DFT results

antimony triiodide (SbI3), two-dimensional (2D) nanosheet; PET-OMat-S (machine-learned potential); minimum optical phonon frequency ω_min at the Γ point (imaginary modes negative) 27.98 cm⁻¹
ordered W0.25Mo0.75Te2 [P-6m2]; GGA-PBE; calculated band gap 0.71 eV
MoTi [R-3m]; GGA-PBE; volume 16.3 Å^3/atom
ordered Mg0.5Cd0.5Sn0.5Ge0.5O3 [R3], -1% strain applied along the [1-100] axis; r²SCAN; calculated lowest direct band-gap energy E_dir 2.312 eV
germanium telluride (GeTe), two-dimensional (2D) nanosheet, -0.5% in-plane biaxial strain; SevenNet-0 (machine-learned potential); ΔE vs. the undeformed cell 0.295 meV atom⁻¹; average in-plane stress (tensile positive) -0.202 N/m
AlIn5P6 [Pm]; PET-MAD-S 1.6+D3(BJ) (machine-learned potential) (remark: without LO-TO splitting); highest phonon wavenumber at q = 0 (without LO–TO splitting) 417 cm⁻¹
wurtzite gallium phosphide; GW (G₀W₀@PBEsol); calculated lowest direct band-gap energy E_dir 1.994 eV; vs experimental value: GaP (P63mc): band gap = 2.19 eV (nanostructure, film, 10 K, photoluminescence excitation)
La5Si5I3 [C2/m], -3% biaxial strain in the (001) plane; PET-OMat-S (machine-learned potential); ΔE vs. the undeformed cell 12.54 meV atom⁻¹; mean in-plane stress σ∥ (positive = tensile) -2.322 GPa
ordered Sn0.25Si0.25Ge0.5 [P3m1], +3% isotropic strain within the (0001) plane; GGA-PBE (remark: without LO-TO splitting); highest phonon wavenumber at q = 0 (without LO–TO splitting) 330 cm⁻¹
PtCoNi2Ge2Si2 [Pm]; GGA-PBEsol; DOS within ~0.2 eV of EF 0.297 states/eV per atom
copper strontium tin selenide (SrCu2SnSe4) [Ama2]; HSEsol; calculated band gap 1.24 eV
In3Na [Pm-3m]; GGA-PBEsol; aggregate compressional wave velocity VP 2.937 km s⁻¹; speed of sound (shear waves, polycrystal) 1.503 km s⁻¹; Debye temperature from elastic constants 172.0 K
C15 Co2Ta [Fd-3m]; GGA-PBE; enthalpy of formation -0.20 eV per atom
Mg3S2Se [P-3m1], +2% isotropic strain within the (11-20) plane; DFT-LDA; perpendicular strain ε⊥ along the (11-20) normal -1.067 %
Ti2GeO [Cmmm]; RPBE; DOS within ~0.2 eV of EF 0.349 states/eV per atom; average vF 3.467 10⁵ m/s
TiSSe [C2/m]; r2SCAN+rVV10; DOS within ~0.2 eV of EF 0.107 states/eV per atom
ordered ZrSe1.5S0.5, two-dimensional (2D) nanosheet; GGA-PBE; harmonic mean of the directional hole effective masses 0.181 m₀
ScB3O6 [C2]; LAK; calculated lowest direct band-gap energy E_dir 5.194 eV
Gd8CoHg3 [P63mc]; PBE+U; magnetic moment 4.92 μB per atom
half-Heusler PtTiGe [F-43m]; GLLB-SC; harmonic mean of the directional hole effective masses 0.620 m₀
TaTi2C3 [Immm], +6.75% shear strain between [001] and [100]; GGA-PBE; average nearest-neighbor distance 2.104 angstrom; min. Ti–1NN distance 2.089 angstrom; distance from titanium to the furthest atom in its first coordination sphere 2.273 angstrom
germania (GeO2) [I4/mmm]; PET-OMat-S (machine-learned potential); volume 21.7 Å^3/atom; vs experimental value: GeO2 (P42/mnm): volume = 9.26 Å³/atom (diffraction)
Ga2NP [P-4m2]; GGA-PBE; C44 81.60 GPa
molybdenum diselenide (MoSe2), two-dimensional (2D) nanosheet; GGA-PBEsol; valence band maximum below the vacuum level 5.36 eV